Within HSE06, a substitutional S impurity at the Br site in a sheet of InBiPBr (under +2% of biaxial strain in its plane, 11.1% S) (remark: doubtful: the k-mesh, or the interpolation on it, may be too coarse) is found to have a total spin magnetic moment of the cell of 1 Bohr magnetons and a maximum atom-resolved spin moment of 0.113 Bohr magnetons.
Within PBEsol, Mn2Fe3Ni7 (space group #69) (remark: doubtful: it relaxed to a cell whose proportions differ from the given one's by over 8%) is found to have a density of states within about 0.4 eV of the Fermi energy of 1.134 states/eV per atom, a spin polarization P close to the Fermi level of -2.84 % and a maximum atom-resolved spin moment of 2.641 Bohr magnetons.
A neutral Sn interstitial in wurtzite tin carbide (36-atom cell) was studied in PBE, where its largest atomic shift in the host crystal equals 1.048 Å.
Within PET-OMat-S (machine-learned potential), a neutral vacancy on the Cd sublattice in cadmium gallate spinel (28-atom cell, from the pure elements) is found to have a defect formation enthalpy ΔHf of 5.12 eV.
Within PET-MAD-S 1.6 (machine-learned potential), a substitutional As impurity at the Ge site (site 2 of 3) in ordered Si2.5Ge1.5C (space group #8) (1 in 9) is found to have a ΔE_sub of -0.14 eV.
WTe2 (space group Pmn21) was studied in rev-vdW-DF2, where its density of states within about 0.4 eV of the Fermi energy equals 0.277 states/eV per atom.
Within PBE0@PBE, a neutral vacancy on the O sublattice in L-antimony(III) oxyfluoride (24-atom cell) is found to have a calculated largest energy gap near the Fermi level of 2.981 eV and a calculated energy of the lowest unoccupied state relative to the highest occupied state of 2.981 eV.
Within r2SCAN, the (010) facet of Ti2HfCN2 (space group #44) (4.3 Å film) is found to have a density of states within about 0.2 eV of the Fermi energy of 0.451 states/eV per atom.
Measurements on Mg0.25Zn0.75O (alloy, wurtzite, P63mc) find a band gap of 3.8 eV (film, 300 K, optical absorption). Within PBE+D3(BJ), ordered Mg0.25Zn0.75O (space group #38) is found to have a calculated largest energy gap near the Fermi level of 1.519 eV and a calculated energy of the lowest unoccupied state relative to the highest occupied state of 1.519 eV.
A substitutional Li impurity at the Cu site in NiCuAl3 (space group #164) (1 in 6) was studied in r2SCAN, where its lattice parameter along the a axis equals 4.066 Å, its c equals 9.812 Å, its average of the 11 shortest interatomic distances from the doping site equals 2.591 Å and its change in cell volume per atom equals 0.534 %.
A substitutional B impurity at the Ge site in manganese metagermanate ilmenite (1 in 8) was studied in r2SCAN (remark: doubtful), where its total spin magnetic moment of the cell equals 0.004 Bohr magnetons and its maximum atom-resolved spin moment equals 4.487 Bohr magnetons.
Neutral Zn on the As site (next to 1 Sn and 3 Zn) in ZnSnAs2 (zinc tin arsenide) (space group #160) (28-atom cell) was studied in optB88-vdW, where its density of states within about 0.4 eV of the Fermi energy equals 0.212 states/eV per atom.
A substitutional Mn impurity at the W site in tetragonal tungsten disilicide (space group #139) (1 in 9) was studied in MACE-MPA-0 (machine-learned potential), where its ΔE_sub equals 0.43 eV.
The (0001) facet of HfNi3 (space group #166) (19.0 Å film) was studied in r2SCAN+rVV10, where its density of states within about 0.2 eV of the Fermi energy equals 0.259 states/eV per atom.
The (11-20) facet of 2H-AuAlO2 (space group #194) (5.9 Å film) was studied in PBE, where its ionization potential equals 5.27 eV.
Bi substituting for Te (next to 3 Hg and 1 Zn) in Cd2HgZnTe4 (space group P3m1) (1 in 16) was studied in r2SCAN (remark: doubtful: the moment doesn't fit the electron count, so bands are partly filled on this k-mesh), where its total spin magnetic moment of the cell equals 0.566 Bohr magnetons and its maximum atom-resolved spin moment equals 0.127 Bohr magnetons.
Within PBE, CoNi2Al3 (space group #164) is found to have a density of states within about 0.4 eV of the Fermi energy of 0.612 states/eV per atom, an ab-plane unscreened plasma frequency of 5.434 eV, a direction-averaged resistivity scaling figure of merit (ρ0λ) of 8.256 10⁻¹⁶ Ω m², a ρλ perpendicular to the c-axis of 8.290 10⁻¹⁶ Ω m², a bulk resistivity × MFP, c direction of 8.190 10⁻¹⁶ Ω m² and a formation energy referenced to the Pm-3m phases of NiAl and CoAl of 23.51 meV/atom.
Within PBE+D3(BJ), a substitutional Se impurity at the Te site (site 1 of 5) in BiSb3STe5 (space group #160) (1 in 20) is found to have a calculated largest energy gap near the Fermi level of 0.274 eV and a calculated energy of the lowest unoccupied state relative to the highest occupied state of 0.274 eV.
A neutral Cd vacancy (site 4 of 4) in Cd8S7Se (space group Cmmm) (32-atom cell) was studied in PBEsol (remark: doubtful: the moment doesn't fit the electron count, so bands are partly filled on this k-mesh), where its total spin magnetic moment of the cell equals 0.852 Bohr magnetons and its maximum atom-resolved spin moment equals 0.072 Bohr magnetons.
Within r2SCAN, ScGaAlInO6 (space group #146) is found to have an E_f of -2.70 eV per atom.
Measurements on HgTe (F-43m) find an electron affinity of 5.5 eV. The (10-10) surface of wurtzite HgTe (space group P63mc) (8.0 Å film) was studied in r2SCAN+D4, where its EA equals 4.11 eV.
Within PBEsol, ordered Cd0.5Zn0.5Te (space group #160) is found to have a volume per atom of 31.0 Å3/atom.
Within HSEsol, the (11-20) facet of Ga3SbAs2 (space group #156) (10.4 Å film) is found to have an EA of 3.94 eV.
Within PBE+D3(BJ), Be2I3Br (space group Cm) is found to have a hole effective mass (harmonic mean over directions) of 2.119 m0, a G_Hill of 5.92 GPa, a modulus of elasticity (Hill average) of 14.60 GPa, a largest normal-mode wavenumber at the simulation cell's Brillouin-zone center of 523.8 cm⁻¹, a formation energy referenced to the Ibam phases of BeBr2 and BeI2 of 5.637 meV/atom and a VRH Poisson's ratio of 0.234.